DFT results

Q: What does MACE-MPA-0 (machine-learned potential) give for Cl_O in rutile stannic oxide (P4_2/mnm, tetragonal) (1 in every 16 substituted)?
A: The substitution energy is 3.08 eV.

Task: estimate the PBE result for MoGeSi (Pmn2_1, orthorhombic).
Answer: density of states within about 0.4 eV of the Fermi level 0.129 states/eV per atom

Q: What does PBEsol give for potassium fluoride (110) (Fm-3m, cubic) (9.4 Å thin film)?
A: The ionization energy is 5.63 eV.
In the lab, KF (Fm-3m) shows an ionisation energy of 10.44 eV (photoelectric threshold).

Task: estimate the r²SCAN result for Mn substituting for Mo (next to 4 Mo and 4 W) in WMo2 (C2/m) (1 in 24).
Answer: density of states within about 0.4 eV of the Fermi level 0.541 states/eV per atom, spin polarisation near the Fermi level 5.52 %, net spin moment of the cell 2.913 μB and largest spin moment on one atom 3.118 μB

Q: What does PBEsol give for Pb_Cu in Cu3InO2 (R-3m, rhombohedral) (8.33% Pb substitution)?
A: The density of states within about 0.4 eV of the Fermi level is 0.189 states/eV per atom.

Task: estimate the optB88-vdW result for a slab cut parallel to the (100) plane of tricopper antimonide (approximately 9 Å thick).
Answer: density of states within about 0.2 eV of the Fermi level 0.251 states/eV per atom

Task: estimate the PET-MAD-S 1.6+D3(BJ) (machine-learned potential) result for InSbSeTe2 (R3m, rhombohedral).
Answer: lowest optical phonon at the zone centre (negative if imaginary) 44.05 cm⁻¹

Q: What does SCAN give for Mg substituting for Li in RbLi2H3 (P-3m1) (1 in 8) (remark: doubtful: it includes the strain energy of another functional's geometry)?
A: The substitution energy is 1.09 eV.

Task: estimate the LDA result for ordered FeNiTlTe1.5S0.5 (C2, monoclinic) (remark: not the ground state).
Answer: density of states within about 0.4 eV of the Fermi level 0.882 states/eV per atom, spin polarisation near the Fermi level -6.77 % and largest spin moment on one atom 1.972 μB

Task: estimate the MACE-MPA-0+D3(BJ) (machine-learned potential) result for Al3Ga2InAs2P4 (P1, triclinic).
Answer: longitudinal speed of sound in a polycrystal 6.062 km/s, transverse speed of sound in a polycrystal 3.221 km/s and elastic Debye temperature 383.2 K

Q: What does PBE give for Al3Ni2Co (100) (Cmmm, orthorhombic) (4.0 Å thin film)?
A: The work function is 4.88 eV.

Task: estimate the HSE06@PBE result for a sheet of AlCl3 (C2/m) (1 layer).
Answer: computed smallest direct gap 7.038 eV

Q: What does TPSS give for rock salt NaCl (Fm-3m, cubic)?
A: The volume is 22.9 Å³/atom.
Experiment gives NaCl (Fm-3m) a volume of 22.43 Å³/atom (diffraction).

Task: estimate the MACE-MPA-0 (machine-learned potential) result for a neutral Al vacancy (site 1 of 3) in GaAlAs2 (Cm) (36-atom cell, from the pure elements).
Answer: formation energy 3.17 eV

Task: estimate the PBE result for neutral P_As in ordered AlP0.5As0.5 (P-4m2, tetragonal) (32-atom supercell).
Answer: computed widest gap near the Fermi level 1.307 eV and computed gap between filled and empty levels 1.307 eV

Task: estimate the LDA result for the (100) surface of rutile-type ZrO2 (P42/mnm) (9.7 Å film) (remark: doubtful: it includes the strain energy of another functional's geometry).
Answer: surface energy 1.44 J/m2
As measured, ZrO2 (monoclinic, P21/c) has a mean surface energy of 1.9 J/m² (surface enthalpy, derived from calorimetric data).

Q: What does PET-MAD-S 1.6 (machine-learned potential) give for Ge2SSe (P21/m) (remark: doubtful: it includes the strain energy of another functional's geometry)?
A: The formation energy is -0.21 eV/atom.

Q: What does HSE06@PBE give for neutral V_Ta (site 1 of 2) in Ta2YLaO8 (C2, monoclinic) (24-atom supercell)?
A: The computed widest gap near the Fermi level is 3.422 eV, the computed gap between filled and empty levels is 2.173 eV, the net spin moment of the cell is 1 μB and the largest spin moment on one atom is 0.271 μB.

Q: What does HSE06 give for Mg4AsBr5 (P-62m)?
A: The computed band gap is 2.71 eV.

Q: What does PBE give for neutral V_Al in CuAl (R-3m, rhombohedral) (32-atom supercell)?
A: The mean outward shift of the defect site's first shell of neighbours is -0.020 Å and the largest shift of a host atom is 0.061 Å.

Q: What does AM05 give for N_Si in C40 tungsten disilicide (16.7% N substitution)?
A: The computed gap between filled and empty levels is 0.000 eV.

Q: What does PBE give for ordered Ga0.6Al0.4Sb (100) (Imm2, orthorhombic) (8.7 Å thin film)?
A: The ionization energy is 4.49 eV.

Q: What does HSE06@PBE give for the (110) surface of zinc-blende SiGe (F-43m) (9.8 Å film, hydrogen-capped)?
A: The electron affinity is 3.16 eV.

Q: What does PBE give for Ag substituting for Cu in B2 PdCu (Pm-3m) (1 in 16)?
A: The density of states within about 0.4 eV of the Fermi level is 0.628 states/eV per atom.

Task: estimate the PBEsol result for α-quartz silicon dioxide (0001) (P3_221, trigonal) (12.7 Å thin film).
Answer: ionization energy 8.36 eV
Experimentally, SiO2 (amorphous) has an ionisation energy of 9.4 eV.

Task: estimate the PBE result for Zn6VTi (P4/mmm, tetragonal).
Answer: density of states within about 0.4 eV of the Fermi level 0.637 states/eV per atom

Task: estimate the LDA result for Al2ScInO6 (P2_1/c, monoclinic) (remark: doubtful: it includes the strain energy of another functional's geometry).
Answer: formation energy -2.99 eV/atom

Q: What does PBEsol give for InGa3N4 (P3m1)?
A: The computed widest gap near the Fermi level is 0.676 eV and the computed gap between filled and empty levels is 0.676 eV.
Experiment gives In0.25Ga0.75N (alloy, wurtzite, P63mc) a band gap of 2.71 eV (film, spectroscopic ellipsometry).

Task: estimate the vdW-DF-C09 result for the (100) surface of TaNb (P21/m) (8.4 Å film) (remark: doubtful: it includes the strain energy of another functional's geometry).
Answer: surface energy 3.09 J/m2

Q: What does PBEsol give for a slab cut parallel to the (111) plane of iron (thickness of about 12 Å, with substitution of the outermost Fe by Mo) (remark: doubtful)?
A: The work function is 3.65 eV.

Task: estimate the PBE result for I_Te (site 2 of 5) in Li2SiMoTe6 (Cm, monoclinic) (1 in every 18 substituted).
Answer: computed gap between filled and empty levels 0.000 eV

Q: What does Stillinger-Weber (force field) give for ordered Cd0.5Hg0.5S0.5Se0.5 (R3m, rhombohedral)?
A: The volume is 26.4 Å³/atom.